Computed values

We ran r²SCAN+U, with HSE06's ε∞ on rhodonite (manganese metasilicate) and found that its static dielectric constant is 9. When it is measured, the static permittivity is 7.1 (rhodonite, natural mineral).
When NaRbO in P4/nmm, no. 129 is calculated with DFT (r2SCAN), the static dielectric constant is 12.
We ran HSEsol on ZnCd3Te4 in P-43m, no. 215 and found that its static dielectric constant is 10.
When CaF2 in Fm-3m is calculated with r²SCAN+rVV10, the static dielectric constant is 7. Experiment gives it a static permittivity of 6.61 (fluorite, at radio frequency).
When sillenite bismuth silicon oxide is calculated with hybrid DFT (HSE06), the static dielectric constant is 53. Experimentally, it has a static permittivity of 56.
When β-niobium oxynitride is calculated with r²SCANh, the static dielectric constant is 28.
When HgCdO2 in C2/m is calculated with r²SCANh, the static dielectric constant is 8.
We ran r²SCAN0 on Sn3Ba2O8 in C2/m, no. 12 and found that its static dielectric constant is 9.
When Fe5P4O16 in P-1, no. 2 is calculated with r²SCAN+U, with PBEsol+U's ε∞, the static dielectric constant is 9.
We ran HSEsol on zinc antimonite in P42/mbc, no. 135 and found that its static dielectric constant is 11.
We ran r²SCANh on Ga4SrO7 in C2/c, no. 15 and found that its static dielectric constant is 9.
We ran r²SCANh on Ga2SiS in I-42d, no. 122 and found that its static dielectric constant is 13.
We ran r²SCAN+U on NiBi2O6 in P312, no. 149 and found that its static dielectric constant is 32.
When V3GaO9 in C2/m, no. 12 is calculated with r²SCAN+U, the static dielectric constant is 25.
When CdZn2O3 in Cc is calculated with B3LYP, the static dielectric constant is 10.
We ran r²SCAN+rVV10 on Na2Ge(OH)6 in R-3 and found that its static dielectric constant is 6.
We ran r²SCANh on huntite-type yttrium gallium borate and found that its static dielectric constant is 13.
We ran DFT (r2SCAN) on ZnCu2GeTeS3 in Cm, no. 8 and found that its static dielectric constant is 12.
We ran r²SCANh on alumotantite (aluminium tantalate) and found that its static dielectric constant is 32.
We ran PBE0 on GaLuO3 in P63cm, no. 185 and found that its static dielectric constant is 12.
We ran r²SCAN+U, with HSE06's ε∞ on CrTiO4H in Pmc21, no. 26 and found that its static dielectric constant is 22.
We ran r²SCANh on Be3SrO4 in P-62c, no. 190 and found that its static dielectric constant is 8.
When Zn2SrO3 in Immm, no. 71 is calculated with PBE0, the static dielectric constant is 24.
When zinc aluminate spinel is calculated with hybrid DFT (HSE06), the static dielectric constant is 9. As measured, ZnAl2O4 (Fd-3m) has a static permittivity of 8.5 (microwave dielectric measurement).
When spinel magnesium orthogermanate is calculated with r²SCAN0, the static dielectric constant is 8.
When MoSc2O6 in P321, no. 150 is calculated with DFT (r2SCAN), the static dielectric constant is 39.
When β-silver metavanadate in Cm, no. 8 is calculated with hybrid DFT (HSE06), the static dielectric constant is 13.
When CdMoTeO6 in P-421m is calculated with DFT (r2SCAN), the static dielectric constant is 24.
When LiLa2SbO6 in P21/c is calculated with hybrid DFT (HSE06), the static dielectric constant is 21.
We ran PBE0 on Bi2TiO5 in Cmc21 and found that its static dielectric constant is 33.
We ran DFT (r2SCAN) on cooperite (platinum monosulfide) and found that its static dielectric constant is 14.
We ran r²SCAN+U, with HSE06's ε∞ on FeMgCaNaSi4O12 in C2, no. 5 and found that its static dielectric constant is 8.